Li8IrO6 (R-3): calculated and measured properties

Lattice constant a. Calculations give 5.387 Å with r2SCAN meta-GGA and 5.381 Å with DFT (PBEsol). Measurements give 5.415 Å (X-ray diffraction).

Lattice constant c. Calculations give 14.91 Å with r2SCAN meta-GGA and 14.92 Å with DFT (PBEsol). In the lab it is 15.058 Å (X-ray diffraction).